Computed values

BaAg2 in P6/mmm | DFT-LDA | calculated band gap 0.00 eV
rhombohedral barium calcium hafnium oxide (BaCaHf2O6) in R3 | hybrid DFT (HSE06) | calculated band gap 5.87 eV
Ag8In8AsTe7S7I in P1, no spin | HSEsol | calculated band gap 0.97 eV
tetragonal barium tungsten sulfide (BaWS4) in I41/acd | hybrid DFT (HSE06) | calculated band gap 2.84 eV
cubic zirconium molybdenum nitride (Zr3MoN6) in Ia-3 | DFT (r2SCAN) | calculated band gap 0.99 eV
LiAgSe in F-43m | hybrid DFT (HSE06) | calculated band gap 1.20 eV
ramsdellite TiO2 in Pnma | hybrid DFT (HSE06) | calculated band gap 4.13 eV [experiment: TiO2 (anatase, I41/amd): band gap = 3.15 eV]
triclinic In30 Mg1 S8 Se40 Tc1 in P1 | hybrid DFT (HSE06) | calculated band gap 0.81 eV
monoclinic copper thorium titanium oxide (Cu2ThTi2O7) in C2/m | DD-r2SCANH with spin-orbit coupling | calculated band gap 2.23 eV
tetragonal Co1 N2 Si1 in I-42d | hybrid DFT (HSE06) | calculated band gap 3.12 eV
AlHf2TaN4 in P63mc | DFT (r2SCAN) | calculated band gap 0.00 eV
vacancy-ordered double perovskite cesium tellurium chloride in Fm-3m | DD-r2SCANH with spin-orbit coupling | calculated band gap 4.46 eV [experiment: optical gap = 3.15 eV (powder, 300 K, UV-vis absorption)]
Zn2(NH2)F3 in P21 | hybrid DFT (HSE06) | calculated band gap 5.40 eV
monoclinic cesium sodium bismuth sulfide (CsNaBiS2) in Pc | hybrid DFT (HSE06) | calculated band gap 2.29 eV
orthorhombic mercury tin sulfide (HgSn15S16) in Cmc21 | hybrid DFT (HSE06) | calculated band gap 1.36 eV
monoclinic Ag3 Cu1 Ge8 Na20 Se28 in P2 | HSEsol | calculated band gap 2.01 eV
cubic cerium tin oxide (Ce7SnO16) in Fm-3m | hybrid DFT (HSE06) | calculated band gap 3.17 eV
rhombohedral O12 P8 W1 in R-3m | hybrid DFT (HSE06) | calculated band gap 3.39 eV
Na2Li2Ru7Ga2Al6 in Cmcm | hybrid DFT (HSE06) | calculated band gap 0.00 eV
Sm2Ir2O7 pyrochlore | DFT (r2SCAN) (remark: 4f levels left out) | calculated band gap 0.00 eV
hexagonal potassium tin arsenide (KSnAs) in P63mc | hybrid DFT (HSE06) | calculated band gap 0.84 eV [experiment: band gap = 0.65 eV (powder, diffuse reflectance)]
hexagonal barium iron nitride (Ba3FeN3) in P63/m | hybrid DFT (HSE06) | calculated band gap 0.28 eV
tetragonal ruthenium tantalum oxide (RuTa2O6) in P42/mnm | r2SCAN+U | calculated band gap 1.89 eV
triclinic Eu1 Ge16 Te31 in P1 | r2SCAN+rVV10 | calculated band gap 0.07 eV
tetragonal Hf3 O8 Si1 in I-42m | hybrid DFT (HSE06) | calculated band gap 6.32 eV
tetragonal praseodymium samarium germanide (Pr3Sm2Ge3) in I4cm | DFT (r2SCAN) (remark: 4f levels left out) | calculated band gap 0.00 eV
monoclinic B4 Ba2 O11 Sc2 in C2/c | hybrid DFT (HSE06) | calculated band gap 5.86 eV
hexagonal potassium platinum silicide (KPtSi) in P63/mmc | DFT (r2SCAN) | calculated band gap 0.00 eV
Zn2Mo3O8 in R-3m | hybrid DFT (HSE06) | calculated band gap 2.48 eV [experiment: Zn2Mo3O8 (polar hexagonal A2Mo3O8 (kamiokite type), P63mc): band gap = 1.75 eV (single crystal, optical transmittance)]
monoclinic cesium potassium barium oxide (CsKBa4O5) in P2/m | hybrid DFT (HSE06) | calculated band gap 2.16 eV
α-cadmium diphosphide | hybrid DFT (HSE06) | calculated band gap 2.11 eV [experiment: CdP2 (phase not stated): band gap = 2.02 eV]
trigonal zirconium copper phosphide (ZrCu2P2) in P-3m1 | DFT (r2SCAN) | calculated band gap 0.00 eV